LaSr3Pd in I4mm was studied in PET-MAD-S 1.6 (machine-learned potential) (remark: without LO-TO splitting), where its highest optical phonon frequency at Γ equals 146 cm-1.

Within r²SCAN, CuNi₂NbTi in No. 40 is found to have a DOS near EF (about ±0.4 eV) of 0.800 states/eV per atom.

Tl₆Co₅Mn in No. 65 was studied in GGA-PBEsol, where its average volume per atom equals 16 Å³/atom.

hexagonal U₃O₈ was studied in SevenNet-0 (machine-learned potential), where its lowest zone-center optical phonon frequency (negative if imaginary) equals 68.25 cm-1.

Ge3Si2C in Cm (-1% biaxial strain in the (001) plane) was studied in r²SCAN, where its d_max from C to its first coordination shell equals 2.040 Å and its strain component in the direction normal to (001) equals 0.567 %.

Within HSE, Zn₃La₂Mg in No. 123 is found to have a DOS near EF (about ±0.2 eV) of 0.722 states/eV per atom.

C15H7Cl2N4O2 in P21/c was studied in HSE06+D3(BJ) (remark: doubtful: the cell isn't fully relaxed), where its average volume per atom equals 11 Å³/atom. In experiments on it, the volume is 11.85 Å³/atom (293 K, diffraction).

Within r²SCAN, Mn3HgS4 in Pmm2 (remark: not the ground state) is found to have a maximum site-projected spin moment of 4.458 μ_B.